{"compound": "Fe6Pt3PdNi2", "space_group": "P4/mmm, No. 123", "method": "HSE", "density of states within about 0.4 eV of the Fermi energy [states/eV per atom]": 0.458, "DOS spin polarization near EF [%]": -54.07, "largest local spin magnetic moment μ_spin [μB]": 3.391}
{"compound": "MoAg", "space_group": "R-3m, No. 166", "method": "HSE12s", "theoretical bandgap [eV]": 0.00}
{"compound": "PtSSe", "space_group": "P3m1", "system": "+1.5% biaxial strain in the (0001) plane", "method": "vdW-DF", "density of states within about 0.4 eV of the Fermi energy [states/eV per atom]": 0.164}
{"compound": "C10H4N2S2", "space_group": "P-1, No. 2", "system": "-0.5% biaxial strain in the (010) plane", "experiment": "unstrained C10H4N2S2 (P-1): volume = 12.78 Å³/atom (173 K, diffraction)", "method": "HSE06+D3", "cell volume per atom [A^3/atom]": 12.8}
{"compound": "ZnTe", "space_group": "Pnma, No. 62", "system": "at 0.5 GPa", "experiment": "ZnTe (F-43m) at ambient pressure: electron mass = 0.13 m_e", "method": "GGA-PBEsol", "effective mass of electrons [m0]": 0.21}
{"compound": "Sc3As2S", "space_group": "P6_3/mmc, No. 194", "method": "SCAN+rVV10", "remark": "doubtful: it includes the strain energy of another functional's geometry", "formation energy from the elements [eV atom⁻¹]": -1.76}
{"compound": "SiBr4", "space_group": "C2/c, No. 15", "method": "r2SCAN+D3(BJ)", "strong-absorption onset (α = 10 μm⁻¹) [eV]": 5.069, "R(589 nm) [%]": 9.129, "n(589 nm)": 1.866, "k (589 nm)": 0.000, "n(193 nm)": 2.598, "k (193 nm)": 0.526}
{"compound": "Sr3HfTiMnO9", "space_group": "P3m1, No. 156", "method": "DD-r2SCANH", "largest local spin magnetic moment μ_spin [μB]": 2.884}
{"compound": "Ni3In", "space_group": "P63/mmc", "method": "r²SCAN", "density of states within about 0.2 eV of the Fermi energy [states/eV per atom]": 0.845, "DOS spin polarization near EF [%]": -60.40, "largest local spin magnetic moment μ_spin [μB]": 0.323}
{"compound": "Zr2SOH2Br2", "space_group": "Pm, No. 6", "system": "+1.2% shear strain between [100] and [010]", "method": "rev-vdW-DF2", "theoretical bandgap [eV]": 2.27}
{"compound": "CeLi2In", "space_group": "Fm-3m", "method": "SevenNet-0 (machine-learned potential)", "formation energy from the elements [eV atom⁻¹]": -0.21}
{"compound": "La2Co2Si", "space_group": "R-3m, No. 166", "method": "MACE-MPA-0 (machine-learned potential)", "minimum optical phonon frequency ω_min at the Γ point (imaginary modes negative) [cm^-1]": 59.49}
{"compound": "Cd5Zn2Se2Te5", "space_group": "R3m, No. 160", "method": "r²SCAN", "harmonic average of the effective mass of holes over crystal directions [m0]": 0.268}
{"compound": "MgHg2S2Se", "space_group": "I4mm", "method": "PET-OMAD-S (machine-learned potential)", "compression modulus [GPa]": 67}
{"compound": "Ba2SrScO6", "space_group": "Fm-3m, No. 225", "system": "at 6 GPa", "method": "r²SCAN", "density of states within about 0.2 eV of the Fermi energy [states/eV per atom]": 1.408}
{"compound": "RbEuSe2", "space_group": "R-3m, No. 166", "method": "MVS", "density of states within about 0.2 eV of the Fermi energy [states/eV per atom]": 0.601, "Fermi-surface average of vF [10⁵ m/s]": 1.547, "DOS spin polarization near EF [%]": 98.97, "largest local spin magnetic moment μ_spin [μB]": 6.199}